First-principles data

- InSb-IV in Cmcm, -1.2% uniaxial strain parallel to [001]: DFT (r2SCAN) (remark: doubtful: it relaxed to a cell whose proportions differ from the given one's by over 8%) lowest optical phonon at the zone centre (negative if imaginary) 17.02 cm⁻¹
- MgSc2B6 in P6/mmm: MS-B86bl energy of formation -0.61 eV per atom
- Sr2Y2O5 in C2/m: DFT (PBEsol) (remark: doubtful: two programs disagree under PBEsol) mean electron mass 0.42 electron masses
- Zr$_{3}$S$_{2}$Te$_{4}$ in P3m1: r2SCAN+rVV10 volume 28.2 Å³ per atom
- Ti$_{2}$Zr$_{2}$N in P4/mmm: PBEsol+DMFT calculated band gap 0.00 eV
- KCaSb in P4/nmm: WC onset of strong absorption (10 per μm) 2.006 eV, reflectance at 589 nm 33.52 %, refractive index at 589 nm 3.638, extinction coefficient at 589 nm 0.615, refractive index at 193 nm 1.003, extinction coefficient at 193 nm 1.306
- Rb$_{2}$LiTcO$_{4}$ in I$\bar{4}$: DFT (PBEsol) energy of formation -1.63 eV per atom
- TaAl$_{3}$ in Pm$\bar{3}$m: DFT (PBEsol) density of states within about 0.2 eV of the Fermi level 0.535 states/eV per atom, mean Fermi velocity 6.005 10⁵ m/s
- Mg$_{2}$Co$_{3}$Ga in R$\bar{3}$m, +2% (0001) biaxial strain, out-of-plane dimension fixed: LDA (VWN) calculated band gap 0.00 eV
- CuAu-type CuInTe$_{2}$: DFT (r2SCAN) volume 30.3 Å³ per atom [experiment: CuInTe2 (I-42d): volume = 29.33 Å³/atom (diffraction)]
- Sn$_{3}$PbCl$_{4}$I$_{4}$ in P1: rVV10 (remark: doubtful: it relaxed to a cell whose proportions differ from the given one's by over 8%) longitudinal speed of sound in a polycrystal 2.339 km/s, transverse speed of sound in a polycrystal 1.021 km/s, elastic Debye temperature 104.6 K
- Sn2VS3Se3 in P3m1, at 1 GPa: PBEsol+SOC net moment 0.12 μB per atom